Simulation summary

Task: estimate the r2SCAN result for Gd2S3-type Sc2O3 (space group Pnma).
Answer: E$_{f}$ -3.72 eV per atom
In experiments on Sc2O3 (Ia-3), the formation enthalpy is -1908.7 kJ/mol (298 K).

Task: estimate the SevenNet-0 (machine-learned potential) result for MgSc2SiO6 (space group R3).
Answer: E$_{f}$ -3.10 eV per atom

Q: What does HSE06 give for Al$_{4}$As$_{3}$Sb (space group Pmm2, no. 25)?
A: The calculated min. direct gap is 1.509 eV.

Task: estimate the r2SCAN result for CaLa$_{2}$Hg$_{3}$ (space group P4/mmm, no. 123) (remark: without LO-TO splitting).
Answer: highest Γ-point phonon frequency 153 cm⁻¹

Task: estimate the PBEsol result for NbMo$_{2}$ (space group Fd-3m, no. 227).
Answer: max. Γ phonon freq. (computed cell) 366.4 cm⁻¹, Poisson's ratio ν$_{H}$ in the Hill approximation 0.420, polycrystalline longitudinal elastic wave velocity v$_{l}$ 5.556 km/s, speed of sound (shear waves, polycrystal) 2.064 km/s and Debye temperature (elastic) 272.7 K

Task: estimate the r2SCAN result for Mg2PtCu (space group P4/mmm).
Answer: mean atomic volume 15.4 Å³ per atom

Task: estimate the r2SCAN result for CaRuO$_{3}$ (space group Cmcm, no. 63).
Answer: mean atomic volume 11.1 Å³ per atom
In experiments on CaRuO3 (Pnma), the volume is 11.29 Å³/atom (diffraction).

Task: estimate the PET-OMAD-S (machine-learned potential) result for Hf$_{3}$TiC$_{4}$ (space group Pm-3m, no. 221).
Answer: compression modulus 235 GPa